Calculated properties

| Compound | Space group | Functional | Remark | Result | experimental value |
|---|---|---|---|---|---|
| beta-lanthanum disulfide | - | HSE06 | - | calculated least direct gap 1.89 eV; calculated band gap with spin-orbit coupling 1.30 eV | - |
| FeNpTiO6 | P42nm | HSE06 | - | calculated least direct gap 1.80 eV | - |
| K3Cr(AsO4)2 | P-3m1 | r2SCAN+U | - | calculated least direct gap 2.77 eV | - |
| Pr2Mo4O15 | No. 2 | HSE06 | 4f levels left out | calculated least direct gap 4.44 eV | - |
| AgInW2O8 | P2/c | HSE06 | - | calculated least direct gap 3.62 eV; calculated band gap with spin-orbit coupling 3.46 eV; calculated least direct gap with spin-orbit coupling 3.54 eV | AgInW2O8 (P2/c): band gap = 3.12 eV (nanostructure, UV-vis diffuse reflectance) |
| Sm2SiO4Te | No. 57 | r2SCAN | 4f levels left out | calculated least direct gap 2.39 eV; calculated band gap with spin-orbit coupling 2.32 eV; calculated least direct gap with spin-orbit coupling 2.32 eV | - |
| Bi3AsO7 | P-1 | HSE06 | - | calculated least direct gap 3.55 eV; calculated band gap with spin-orbit coupling 3.15 eV; calculated least direct gap with spin-orbit coupling 3.26 eV | - |
| Tl2NiMn2O6 | No. 148 | HSE06 | - | calculated least direct gap 2.22 eV; calculated band gap with spin-orbit coupling 1.50 eV | - |
| C13H17NO3 | No. 9 | r2SCAN+rVV10 | - | calculated least direct gap 4.02 eV | - |
| samarium hydroxide sulfate | No. 14 | HSE06 | 4f levels left out | calculated least direct gap 7.77 eV | - |
| C26H34N2O4 | No. 2 | HSE06 | - | calculated least direct gap 2.97 eV; calculated band gap with spin-orbit coupling 2.95 eV | - |
| GdSCl | P21/c | HSE06 | - | calculated least direct gap 3.77 eV | - |
| RbCu2SbBr6 | No. 148 | HSE06 | - | calculated least direct gap 3.19 eV; calculated band gap with spin-orbit coupling 2.87 eV; calculated least direct gap with spin-orbit coupling 3.01 eV | - |
| KTbS2 | No. 166 | HSE06 | 4f levels left out | calculated least direct gap 3.92 eV | - |
| Cs2Yb2BiAs | No. 99 | HSE06 | - | calculated least direct gap 1.52 eV; calculated band gap with spin-orbit coupling 1.00 eV; calculated least direct gap with spin-orbit coupling 1.02 eV | - |
| Rb3HoSc2Te6 | No. 12 | HSE06 | 4f levels left out | calculated least direct gap 2.41 eV | - |